| Compound | Space group | Case | expt. | Functional | Computed lowest direct band-gap energy E_dir [eV] |
|---|---|---|---|---|---|
| monoclinic AlNbO4 | C2/m | -0.5% uniaxial strain along [100] | - | GGA-PBE | 3.864 |
| ordered In₀.₅Al₀.₅P | P-4m2 | on the lattice of GaAlP2 | In0.5Al0.5P (alloy, F-43m): smallest direct gap = 2.69 eV (film, 5 K) | GGA-PBEsol | 1.709 |
| LaCuS2 | P21/c | at 16 GPa | - | B3LYP | 2.298 |
| Zn3S2Se | P3m1 | - | - | HSE | 2.777 |
| ordered In₀.₅Al₀.₅N | R-3m | +1% biaxial strain in the (0001) plane | In0.5Al0.5N (alloy, wurtzite, P63mc): optical gap = 2.56 eV (film, sputtered on sapphire, degenerate n-type 10^20-10^21 cm-3, Burstein-Moss shifted) | GW (G0W0 from PBE) | 3.092 |
| ordered In₀.₇₅Ga₀.₂₅P | Amm2 | +2.25% shear strain between [100] and [010] | In0.75Ga0.25P (P63mc): band gap = 1.6 eV (nanostructure, 10 K, photoluminescence assigned to band-to-band emission) | HSE06@PBE | 1.298 |
| open-framework silicon (Si24) | - | - | smallest direct gap = 1.39 eV (powder, optical absorption edge) | HSE | 1.161 |
| bismuth(III) telluride | R-3m | -1.5% biaxial strain in the (0001) plane | unstrained Bi2Te3 (R-3m): smallest direct gap = 0.18 eV | HSE06@PBE | 0.599 |
| zinc-blende SiGe | F-43m | - | - | GGA-PBE | 1.668 |
| wurtzite aluminum nitride | - | - | band gap = 6.28 eV (hexagonal, 0 K) | r²SCAN | 4.914 |
| YCl3 | P63/m | at 2 GPa | - | HSE06@PBE | 5.585 |
| GaY₃N₄ | Cmmm | - | - | HSE06@PBE | 1.792 |